DFT results

compound & space group & case & experiment & theory & remark & result \\
\hline
Ba3HfTi2O9 & Cmmm & -2% uniaxial strain along [100] & - & MACE-MPA-0 (machine-learned potential) & - & energy relative to the unstrained cell 4.587 meV/atom; uniaxial stress, positive in tension -5.435 GPa \\
FeSe & Cmme & - & a = 5.309, b = 5.331, c = 5.487 Å (50 K, neutron powder diffraction, on the paper's own axes); FeSe (P4/nmm): density = 6.7 g/cm³ (300 K) & rev-vdW-DF2 & - & lattice constant a 5.086 Å; lattice constant b 5.179 Å; lattice constant c 5.569 Å; density 6.104 g/cm³; mean distance to the nearest neighbour 2.331 Å; shortest distance from Fe to its first shell of neighbours 2.331 Å \\
NaAgCuF$_{4}$ & Pc, no. 7 & +4.5% [010]/[001] shear strain & - & PBEsol+U & doubtful & hole mass (harmonic mean over directions) 5.629 m_e \\
C15 ScAl$_{2}$ & - & under 2.5 GPa pressure & - & DFT (PBEsol) & - & volume 17.3 Å³/atom \\